Within LDA, rhombohedral SnBeAs2 (space group R3m, no. 160) is found to have an E_f of -0.10 eV/atom. cubic Ac3La (space group Pm-3m, no. 221) was studied in PET-OMat-S (machine-learned potential), where its E_f equals 0.01 eV/atom. Within WC, BiNbO4 (space group I41/amd) (remark: doubtful: it includes the strain energy of another functional's geometry) is found to have an E_f of -2.08 eV/atom. Within PBE+D3(BJ), rhombohedral WMoVTaO11 (space group R3m, no. 160) is found to have an E_f of -2.23 eV/atom. KS (space group P-62m) was studied in SevenNet-l3i5 (machine-learned potential), where its E_f equals -0.96 eV/atom. In experiments on KS (P-62m), the formation enthalpy is -432 kJ/mol for K2S2, or -1.12 eV/atom (powder, 298.15 K, National Bureau of Standards selected value from evaluated thermochemical measurements). LaYAg2W4O16 (space group C2) was studied in r2SCAN (remark: doubtful: it includes the strain energy of another functional's geometry), where its E_f equals -2.47 eV/atom. Within PET-MAD-S 1.6 (machine-learned potential), monoclinic CuAl2 (space group C2/m, no. 12) is found to have an E_f of -0.07 eV/atom. Measurements on CuAl2 (I4/mcm) find a formation enthalpy of -0.141 eV/atom (298 K). monoclinic Mo2NbS6 (space group Cm, no. 8) was studied in optB86b-vdW (remark: doubtful: it includes the strain energy of another functional's geometry), where its E_f equals -1.11 eV/atom. Within PET-MAD-S 1.6 (machine-learned potential), zinc-blende cadmium telluride is found to have an E_f of -0.58 eV/atom. Experimentally, CdTe (F-43m) has a formation enthalpy of -100.8 kJ/mol (zincblende, 300 K). Within PBEsol, ThWB4 (space group Cmmm) is found to have an E_f of -0.59 eV/atom. Within PBE, Ta2NbSi6 (space group C222) is found to have an E_f of -0.51 eV/atom. A sheet of 1T-SnSe2 (space group P-3m1) (1 layer) was studied in PBEsol+D3(BJ) (remark: doubtful: it includes the strain energy of another functional's geometry), where its E_f equals -0.22 eV/atom. Within PBEsol, Sb4Se2STe3 (space group Cm) is found to have an E_f of 0.03 eV/atom. Within r2SCAN, trigonal Co2Rh (space group P-3m1, no. 164) (remark: doubtful: it includes the strain energy of another functional's geometry) is found to have an E_f of 0.06 eV/atom. Within PET-OMat-S (machine-learned potential), tetragonal Cr2MoNbN2 (space group P4mm, no. 99) is found to have an E_f of -0.48 eV/atom. Cd3ZnTeSSe2 (space group Cm) was studied in PBEsol, where its E_f equals -0.53 eV/atom. Within PBEsol, PbCdSnTe3 (space group Cm) is found to have an E_f of -0.30 eV/atom. orthorhombic B3NP2 (space group Imm2, no. 44) was studied in LAK (remark: doubtful: it includes the strain energy of another functional's geometry), where its E_f equals -0.39 eV/atom. hexagonal Sn3CuZr5 (space group P63/mcm, no. 193) was studied in PBEsol (remark: doubtful: it includes the strain energy of another functional's geometry), where its E_f equals -0.61 eV/atom. marcasite-type ruthenium diantimonide was studied in PW91 (remark: doubtful: it includes the strain energy of another functional's geometry), where its E_f equals -0.23 eV/atom. When it is measured, the formation enthalpy is -50.39 kJ/mol (powder, high-temperature direct synthesis calorimetry). Within PBEsol, monoclinic Pd2Ni2Ir4Ge3Si5 (space group Pm, no. 6) is found to have an E_f of -0.57 eV/atom. rhombohedral AlGaIn2O6 (space group R3, no. 146) was studied in SevenNet-l3i5 (machine-learned potential), where its E_f equals -1.95 eV/atom. Within r2SCAN+D3(BJ), trigonal Cd6S5Se (space group P3m1, no. 156) (remark: doubtful: it includes the strain energy of another functional's geometry) is found to have an E_f of -0.82 eV/atom. Within r2SCAN+rVV10, cubic Au2RbK (space group Fm-3m, no. 225) (remark: doubtful: it includes the strain energy of another functional's geometry) is found to have an E_f of -0.24 eV/atom. Within PBE+D3(BJ), a two-dimensional crystal of monoclinic MoNbSe4 (space group Cm, no. 8) (1L) is found to have an E_f of -0.64 eV/atom. Within PBE, monoclinic Al4In3PAs6 (space group Cm, no. 8) is found to have an E_f of -0.38 eV/atom. A two-dimensional crystal of rhombohedral Bi3Se4 (space group R-3m, no. 166) (1L) was studied in PET-MAD-S 1.6 (machine-learned potential) (remark: doubtful: it includes the strain energy of another functional's geometry), where its E_f equals -0.33 eV/atom. Within PBE, orthorhombic TiSi (titanium monosilicide) (space group Cmmm, no. 65) is found to have an E_f of -0.53 eV/atom. As measured, TiSi (orthorhombic, Pnma) has a formation enthalpy of -39.2 kcal/mol. Within AM05, rhombohedral NbTa3K4S12 (space group R3m, no. 160) (remark: doubtful: it includes the strain energy of another functional's geometry) is found to have an E_f of -1.04 eV/atom. monoclinic Zn3Cd2MgO6 (space group Cm, no. 8) was studied in r2SCAN+D3(BJ)-ATM, where its E_f equals -1.65 eV/atom. Within PBEsol, orthorhombic MoB4 (molybdenum tetraboride) (space group Immm, no. 71) is found to have an E_f of -0.21 eV/atom. 1T-hafnium disulphide (space group P-3m1, no. 164) was studied in PBE+D3(BJ), where its E_f equals -1.70 eV/atom.